According to PW91, TiO2 (space group P3221) (-0.8% biaxial strain in the (0001) plane) has a volume of 19.9 Å³ per atom. When unstrained TiO2 (P42/mnm) is measured, the volume is 10.41 Å³/atom (diffraction).
According to PBEsol, ordered Sn0.25Ge0.75O2 (space group Immm) has a lowest optical phonon at the zone centre (negative if imaginary) of 122.5 cm⁻¹.
At the MACE-MPA-0 (machine-learned potential) level, Ni2PtFe2 (space group R-3m) shows an energy of formation of -0.01 eV per atom.
At the PBEsol level, Sn2Ag3Au3 (space group Pm) shows a volume of 18.6 Å³ per atom.
At the LDA level, 1T-TaSe2 (space group P-3m1) (-2.25% biaxial strain in the (0001) plane, other dimensions held) shows a lowest optical phonon at the zone centre (negative if imaginary) of 161.4 cm⁻¹.
According to r2SCAN, Ni2PtIrSi4 (space group Pm) has a density of states within about 0.2 eV of the Fermi level of 0.257 states/eV per atom.
According to PBEsol, ZnS (space group P42/mnm) has a shear modulus (Hill average) of 17.02 GPa, a Young's modulus (Hill average) of 47.32 GPa, an elastic constant C11 of 77.00 GPa, an elastic constant C12 of 69.99 GPa and an elastic constant C13 of 55.90 GPa. Experimentally, ZnS (cubic, F-43m) has a shear modulus of 33 GPa (polycrystal, 293 K, isotropic average from single-crystal data). Experimentally, ZnS (zinc blende, F-43m) has a Young's modulus of 74.5 GPa.
According to LDA, TiSiGe (space group C2/m) (+1.2% biaxial strain in the (001) plane) has a density of states within about 0.4 eV of the Fermi level of 0.333 states/eV per atom, an energy relative to the unstrained cell of 3.395 meV/atom and a mean in-plane stress, positive in tension of 3.016 GPa.
According to r2SCAN, NbTa2TiC4 (space group Cmmm) has a longest distance from Ta to its first shell of neighbours of 2.221 Å.
According to PBEsol, a 2D sheet of VSeTe (uniaxial strain of +3% in the sheet plane, transverse to the shortest primitive vector) (remark: doubtful) has a work function of 5.29 eV.
According to CHGNet 0.3.0+D3(BJ) (machine-learned potential), Al4Te2SeS (space group P3m1) has a lowest optical phonon at the zone centre (negative if imaginary) of 12.84 cm⁻¹.
At the r2SCAN level, VNb4Ta3N8 (space group Cm) ((001) in-plane biaxial strain of +2.4%) shows a volume of 11.0 Å³ per atom.
At the PBE level, SiC (space group P-6m2) shows a volume of 9.1 Å³ per atom. Measurements on SiC (R3m) find a volume of 10.35 Å³/atom (diffraction).
According to PBE, BaSrHf2O6 (space group P4/mmm) (-2% biaxial strain in the (001) plane) (remark: doubtful) has a hole mass (harmonic mean over directions) of 1.257 m_e.
According to PBE, B1 CsI ((001) in-plane biaxial strain of -1.5%) has a theoretical band gap of 4.09 eV. Experiment gives unstrained CsI (B2 (CsCl-type), Pm-3m) a band gap of 6.3 eV.
According to PBE, D022 Al3Ti (space group I4/mmm) has a lattice constant a of 3.845 Å, a lattice constant c of 8.613 Å, a density of 3.360 g/cm³ and a mean distance to the nearest neighbour of 2.719 Å. When it is measured, a = 3.848, c = 8.596 Å and the density is 3.45 g/cm³ (D0_22).
According to PBEsol, TaHfN2 (space group P-6m2) (+1.5% uniaxial deformation along [0001]) has a mean transverse strain of -0.321 %.
At the PBE level, Zn5MgO6 (space group R3) ((0001) in-plane biaxial strain of -2%) shows a mean electron mass of 0.19 electron masses.
According to PBEsol, In2ScAlN4 (space group Pm) (+3% biaxial strain in the (100) plane) has a mean electron mass of 0.14 electron masses.
At the PBE level, NiCdCu3Se4 (space group P-43m) (remark: doubtful) shows a density of 5.773 g/cm³, a mean distance to the nearest neighbour of 2.424 Å, a lattice constant a of 5.798 Å and a mean distance from the Cu site to its 4 nearest neighbours of 2.463 Å.
According to PBEsol, LaSi2NbO8 (space group I-4m2) ((100) in-plane biaxial strain of +0.8%) has a lattice constant c of 6.034 Å, a density of 4.826 g/cm³, a mean distance to the nearest neighbour of 1.748 Å, a shortest distance from Si to its first shell of neighbours of 1.640 Å, a longest distance from Si to its first shell of neighbours of 1.667 Å and a strain normal to the (100) plane of -0.405 %.
According to PBEsol, ordered Sc0.5In0.5N (space group R-3m) has an energy of formation of -0.91 eV per atom.
At the PBEsol level, SnTi2SrO6 (space group Fm-3m) shows a bulk modulus of 188 GPa.
According to PBE, cubic inverse perovskite Ba3NSb has a volume of 34.2 Å³ per atom.